Simulation summary

formula; space group; system; theory; remark; result; observed
InS; Pnnm; -; LDA; -; "absorption length at 30.4 nm (TDDFT) 33.8 nm; absorption length at 58.4 nm (TDDFT) 20.5 nm; TD-DFT reflectivity R at λ = 30.4 nm 0.16 %; TD-DFT reflectivity R at λ = 58.4 nm 3.3 %; attenuation length at λ = 30.4 nm normalized to its value at λ = 58.4 nm 1.6"; -
AsSeI; P2₁2₁2₁; -; r2SCAN+rVV10, averaged at 300 K; -; ⟨mh*⟩ 1.657 m_0; -
Tl6TeI4; P4/mnc; -; r2SCAN; -; "ρ_calc 7.07 g/cm3; formation energy ΔEcp relative to the most competing phases 7 meV per atom; energy of cohesion 2.45 eV/atom"; -
Rb2CoH5; Cmcm; -; r2SCAN; -; formation energy ΔEcp relative to the most competing phases 38 meV per atom; -
Sc2NiPt; Fm-3m; -; r2SCAN; -; "elastic bulk modulus 135 GPa; modulus of rigidity 44 GPa; modulus of elasticity 120 GPa"; -
BaSiO3; Cmc21; -; r2SCAN; -; V/N 16.1 A^3/atom; -
MgInP₃O₉; P6̄c2; gap: HSE06, wavelength: 589, thickness: 500; r2SCAN; -; calculated EP at the smallest direct gap 1.79 eV; -
Li2TiAgB4; P-6m2; -; r2SCAN+rVV10; -; V/N 10.6 A^3/atom; -
Ca₂HgO₂Cl₂; C2/m; -; r2SCAN+rVV10; -; "maximum Brillouin figure of merit n⁷p²/(ρv) 201 10⁻⁹ m² s/kg; pressure derivative of the average refractive index (dn/dP) 9.89 10⁻³ per GPa; maximum stress-optic constant C 24.69 per TPa; maximum acousto-optic figure of merit M2 for longitudinal waves 8.41 10⁻¹⁵ s³/kg"; -
Cs₂Li₂ZrTe₄; C2/m; -; r2SCAN; -; "ε_inf 6.93; lowest optic-mode frequency ω_opt,min 44 cm⁻¹; max. Gamma-point phonon frequency (incl. LO/TO splitting) 354 cm⁻¹; maximum principal refractive index n_max 2.96; largest principal Born effective charge of Zr 8.57 e"; -
ThWO₄(TeO₃); P2₁/c; -; r2SCAN; -; V/N 13.6 A^3/atom; volume = 13.47 Å³/atom (293 K, diffraction)
Li₃NbS₄; Pm3̄m; -; r2SCAN; -; magnetic moment per atom 0.05 μB per atom; -
Li₅Zn₂P₃; P3m1; -; r2SCAN; -; "ρ_calc 2.96 g/cm3; formation energy ΔEcp relative to the most competing phases 24 meV per atom; energy of cohesion 2.79 eV/atom"; -
CaI₂; Pnnm; -; r2SCAN+rVV10; -; magnetic moment per atom 0.00 μB per atom; -
CsRbSnO₂; P2₁/m; -; r2SCAN+rVV10; -; "ρ_calc 4.75 g/cm3; formation energy ΔEcp relative to the most competing phases 22 meV per atom; energy of cohesion 3.68 eV/atom"; -
AgI; P6₃/mmc; -; r2SCAN+rVV10; without LO-TO splitting; top zone-centre optical mode 109 cm⁻¹; AgI (P63mc): highest zone-centre phonon = 112 cm⁻¹ (nanostructure, Raman scattering)
ThS2; Fm-3m; -; r2SCAN; -; thermal pressure coefficient at 300 K (r2SCAN) 2.65 MPa/K; -
KMgP; P63/mmc; -; r2SCAN+rVV10; -; magnetic moment per atom 0.00 μB per atom; -
Ba₃Rh₄; Immm; -; r2SCAN; -; "largest local moment 0.48 μB; magnetisation μ0M 0.00 T; abs((N_↑ − N_↓)/(N_↑ + N_↓)) at EF 0.0 %; lowest energy among non-FM spin configurations, referenced to FM -1.4 meV per magnetic atom"; -
MoAlSi; Fdd2; -; phonons alone in PBEsol, at 300 K; -; electron mean free path at 300 K 5.3 nm; -
Tl2TeO3; P3; temperature: 300, carriers: holes, doping: 19; r2SCAN; -; "hole mobility μh at 300 K along the second-highest-mobility axis (AMSET) 13 cm²/Vs; polar optical phonon (POP) fraction of intrinsic hole scattering at 300 K 93 %; 1/τ_POP (holes, pure crystal, 300 K) 213.5 per ps; AMSET-calculated mobility at 300 K for a hole concentration of 10¹⁹ cm⁻³ 23 cm²/Vs; AMSET electrical conductivity at 300 K for a hole concentration of 10¹⁹ cm⁻³ 36 S/cm; ZT_max (p-type, T = 300 K, κph assumed) 0.11"; -
Sr₆Pd₃P₅; Cm; -; r2SCAN, from the Fermi surface; -; average plasma frequency 2.29 eV; -
TlTe₂; I4/mmm; -; r2SCAN+rVV10; -; "energy width ΔE of the transparent range above the lowest plasmon resonance 0.00 eV; width of the hyperbolic energy window 2.48 eV; C* 18; CIELAB L* 87; CIE a* -6; colour coordinate b* 17"; -
Ga₃BO₆; Pnma; -; r2SCAN; -; "electron density-of-states effective mass 0.34 m_0; m*e along the lightest axis 0.33 m_0; heaviest principal electron mass 0.36 m_0; vertical energy gap from the conduction band edge to the next band up 2.37 eV; hole density-of-states effective mass 9.87 m_0; hole effective mass in the lightest direction 1.85 m_0"; -
ThTiBr₈; P4̄3m; -; an independent-particle absorption spectrum (r2SCAN+rVV10, shifted to HSE06's gap); -; "optical anisotropy Δn (589 nm) 0.000; refractive index n (λ = 589 nm) 1.86; calculated absorption onset relative to the band gap 0.02 eV"; -
Ta₃O₇F; Pmma; -; r2SCAN+rVV10; -; low-frequency dielectric constant 43.3; -
CuMgAuO4; Imma; -; r2SCAN; -; "ρ_calc 6.21 g/cm3; energy of cohesion 3.96 eV/atom"; -
LiAs2PO7; P21; -; r2SCAN; -; ion-clamped dielectric constant (r²SCAN) 2.92; -
Y₂WO₆; C2/c; -; r2SCAN+rVV10; -; magnetic moment per atom 0.00 μB per atom; -
NaLiRa₂F₆; P4/mmm; -; r2SCAN; -; enthalpy of formation -3.65 eV/atom; -
TlVOF₄; P2₁/c; -; r2SCAN+rVV10; -; V/N 14.7 A^3/atom; -
Cs₃AuI₂; I4/mmm; -; r2SCAN+rVV10; -; V/N 53.3 A^3/atom; -